First-principles data

## In₃As₅O₁₂ (space group I-43m, no. 217), start: HSE06
G0W0@HSE06 results
lowest direct QP gap from one-shot GW starting from HSE06: 4.77 eV
smallest vertical gap relative to the band gap Eg, both from HSE06-based G₀W₀: 0.00 eV

## PtSO4 (space group P42/m), start: HSE06
G0W0@HSE06 results
lowest direct QP gap from one-shot GW starting from HSE06: 6.21 eV
smallest vertical gap relative to the band gap Eg, both from HSE06-based G₀W₀: 0.18 eV

## cadmium telluride (space group Im-3, no. 204), start: HSE06
G0W0@HSE06 results
lowest direct QP gap from one-shot GW starting from HSE06: 2.67 eV
smallest vertical gap relative to the band gap Eg, both from HSE06-based G₀W₀: 0.01 eV
lab value: CdTe (F-43m): band gap = 1.44 eV

## Zr₃Mo₄Se₁₄ (space group P312, no. 149), start: HSE06
G0W0@HSE06 results
lowest direct QP gap from one-shot GW starting from HSE06: 0.98 eV
smallest vertical gap relative to the band gap Eg, both from HSE06-based G₀W₀: 0.16 eV